Simulation summary

We ran GGA-PBE on CsPbCl2Br [P4/mmm] (+2.4% biaxial strain in the (100) plane, other dimensions held) and found that its calculated smallest direct gap is 1.999 eV. Measurements on unstrained CsPbCl2Br (alloy, Pnma) find a band gap of 2.88 eV.
We ran LDA on In2SeS [No. 160] and found that its hole mass (harmonic mean over directions) is 0.171 m_e.